DFT results

AlP (space group P63/mmc); B3LYP; calculated smallest direct gap 2.152 eV [measured: AlP (F-43m): smallest direct gap 3.6 eV (298 K)]
Bi2TiMoO8 (space group C2); RPBE; calculated band gap 1.64 eV
MoS2, sheet, uniaxial strain εxx = +2%, x ∥ shortest lattice vector; DFT (r2SCAN); ionization potential 6.06 eV
ordered CdS0.75Te0.25 (space group P3m1), -1.2% biaxial strain parallel to (0001); DFT (r2SCAN) (remark: without LO-TO splitting); highest zone-center phonon frequency 295 cm⁻¹
B2NAs (space group Amm2); PBE+D3(BJ); volume 12.6 Å³ per atom
LaTaO4 (space group P21/c); DFT (r2SCAN); density 7.530 g/cm³; mean distance to the nearest neighbour 2.033 Å; lattice constant a 5.837 Å; lattice constant b 5.215 Å; lattice constant c 5.753 Å; β of the conventional cell 104.8 °
2H-PbI2, -3.6% biaxial strain parallel to (0001), zero out-of-plane strain; PBE+D3(BJ); mean distance to the nearest neighbour 3.205 Å; shortest distance from I to its first shell of neighbours 3.205 Å; longest distance from I to its first shell of neighbours 3.205 Å
HfTaAlC (space group P-3m1); PET-OMat-S (machine-learned potential) (remark: without LO-TO splitting); highest zone-center phonon frequency 640 cm⁻¹
MgSnO3 (space group R3m); vdW-DF-cx; hole mass (harmonic mean over directions) 1.481 m_e
CoRu (space group Pm-3m), fixed CoFe cell; DFT (PBE); density of states within about 0.2 eV of the Fermi level 1.569 states/eV per atom; mean Fermi velocity 3.354 10⁵ m/s; spin polarisation near the Fermi level -51.63 %; largest spin moment on one atom 1.253 μB
LiCa3MgB3N6 (space group R-3m), +2.4% biaxial strain parallel to (0001); DFT (PBEsol); energy relative to the unstrained cell 8.589 meV/atom; mean in-plane stress, positive in tension 4.680 GPa
SnCSi2O8 (space group C2); PBE+D3(BJ); mean electron effective mass 0.68 electron masses
Ti4IrNi3 (space group P4/mmm); SCAN; density of states within about 0.2 eV of the Fermi level 1.141 states/eV per atom
Lu2CH2 (space group I-4m2); DFT (r2SCAN); mean electron effective mass 1.49 electron masses
ordered Sn0.25Ge0.75Se0.75Te0.25 (space group Pm); DFT (LDA); mean electron effective mass 0.34 electron masses
Co6AgNi (space group P-6m2); EAM (force field); shear modulus (Hill average) 54.63 GPa; Young's modulus (Hill average) 147.6 GPa; elastic constant C11 226.2 GPa; elastic constant C12 137.8 GPa; elastic constant C13 114.8 GPa; elastic constant C33 296.9 GPa
ordered InSe0.75S0.25 (space group Cm), -1.5% biaxial strain parallel to (100); PET-MAD-S 1.6+D3(BJ) (machine-learned potential); volume 28.0 Å³ per atom
CaCu5-type LaCu5; TPSS (remark: doubtful: it includes the strain energy of another functional's geometry); formation energy -0.11 eV per atom [measured: formation enthalpy -75.7 kJ/mol (298 K)]
ordered Mg0.5Zn0.5O (space group P3m1), +2.4% uniaxial deformation along [0001]; DFT (PBE); calculated smallest direct gap 1.662 eV [measured: Mg0.5Zn0.5O (alloy, P63mc): band gap 4.5 eV (film)]
CaCuOS (space group Pmmm); DFT (PBE); formation energy -1.17 eV per atom
C49 TiSi2, +0.75% biaxial strain parallel to (001); DFT (PBE); calculated band gap 0.00 eV [measured: unstrained TiSi2 (C49, Cmcm): band gap 0 eV (metallic, no gap)]
ThCr2Si2-type LaPd2As2; AM05; density of states within about 0.2 eV of the Fermi level 0.320 states/eV per atom
thiospinel CuTi2S4 (space group Fd-3m); DFT (r2SCAN); calculated band gap 0.00 eV [measured: band gap 0 eV (a metal, no gap)]
hcp Pd (space group P63/mmc); DFT (PBEsol) (remark: doubtful); energy relative to the fcc structure 32.58 meV/atom